DFT results

TiZr2S3Se3, isolated sheet by LAK => electron affinity 5.28 eV
HfZr3N4 [P-6m2] by rVV10 (remark: doubtful: it includes the strain energy of another functional's geometry) => energy of formation -1.72 eV/atom
NiTiCl6 (nickel titanium chloride) [R3], -1.5% biaxial strain in the (0001) plane by rev-vdW-DF2 => lattice constant a 5.890 Å, lattice constant c 17.20 Å, density 3.077 g/cm³, mean distance to the nearest neighbour 2.349 Å, shortest distance from Ti to its first shell of neighbours 2.346 Å, longest distance from Ti to its first shell of neighbours 2.347 Å
SiC [Pmma], at 2 GPa by r²SCAN => longest distance from C to its first shell of neighbours 1.566 Å, change in volume -1.008 %
Hg2Ta2O7 (mercury tantalum oxide) [Fd-3m] by PBEsol => bulk modulus 169 GPa
α-AlH3, -2.25% biaxial strain in the (10-10) plane by PBEsol => volume 7.7 Å³/atom; vs experimental value: unstrained AlH3 (Pnnm): volume = 9.52 Å³/atom (293 K, diffraction)
HfZrTa2S8 (hafnium zirconium tantalum sulfide) [P2/m] by PET-OMAD-S (machine-learned potential) (remark: doubtful: it includes the strain energy of another functional's geometry) => energy of formation -1.32 eV/atom
A-type Gd2O3, +1% biaxial strain in the (0001) plane by LDA (VWN) => largest spin moment on one atom 6.875 μB
AlInAsSb [Pmm2], on the lattice of GaAlAsSb by PBE => mean distance to the nearest neighbour 2.528 Å, mean distance from the In site to its 4 nearest neighbours 2.667 Å
Cd2SbCl [R3m] by PBE+D3(BJ) => elastic constant C13 15.50 GPa, elastic constant C33 25.27 GPa, elastic constant C44 4.81 GPa
Mg2CdZn5Se8 (magnesium cadmium zinc selenide) [R3m] by PET-OMat-S (machine-learned potential) => bulk modulus 51 GPa
As2SeTe2 [R3m] by HSE06 (remark: doubtful: the k-points may have missed a band edge, or a crossing of bands) => calculated band gap 0.38 eV; vs experimental value: As2SeTe2 (amorphous): optical gap = 1.2 eV (absorption gap extrapolated to 0 K)
Cr3NiO6 (chromium nickel oxide) [R3], on the lattice of Ti3NiO6 by LDA => largest spin moment on one atom 2.703 μB
Ti2SiGe [C2/m], +2.4% biaxial strain in the (001) plane by PBE+SOC => density of states within about 0.2 eV of the Fermi level 0.560 states/eV per atom
wurtzite InN [P63mc] by PBE+D3 => lowest optical phonon at the zone centre (negative if imaginary) 74.45 cm⁻¹
CuSnSi2O6 [C2/c] by r²SCAN => mean distance from the Cu site to its 4 nearest neighbours 1.931 Å
AlGaAsSb [P3m1] by PBE+D3(BJ) (remark: doubtful: the gap is so narrow that the bands may be inverted) => mean electron mass 0.12 m_e
Mn2Cu2PAs [P4mm] by PET-OMat-S (machine-learned potential) => volume 13.1 Å³/atom
Ga4P2AsSb [Amm2], on the lattice of In4P2AsSb by PET-OMat-S (machine-learned potential) => bulk modulus 17 GPa
Ge2GaSb3Te4Se4 [Cm] by PET-OMAD-S (machine-learned potential) => energy of formation -0.11 eV/atom
PVO4 [Cmmm], +1.2% biaxial strain in the (001) plane by PBEsol => net moment 0.00 μB/atom
Ru4GeSi3 [R3], +2% biaxial strain in the (0001) plane by PBEsol => lattice constant a 6.790 Å, lattice constant c 8.152 Å, density 8.589 g/cm³, mean distance to the nearest neighbour 2.404 Å, shortest distance from Si to its first shell of neighbours 2.405 Å, longest distance from Si to its first shell of neighbours 2.998 Å
ScGaO3 (scandium gallium oxide) [P63/mmc], -1% biaxial strain in the (0001) plane by PBEsol => lattice constant a 3.256 Å, lattice constant c 11.85 Å, density 4.964 g/cm³, mean distance to the nearest neighbour 1.964 Å, shortest distance from Ga to its first shell of neighbours 1.880 Å, longest distance from Ga to its first shell of neighbours 1.966 Å
In-Ga-Bi compound In4GaBi5 [R3m], +2.25% biaxial strain in the (0001) plane, other dimensions held by PBE (remark: doubtful) => density of states within about 0.2 eV of the Fermi level 0.152 states/eV per atom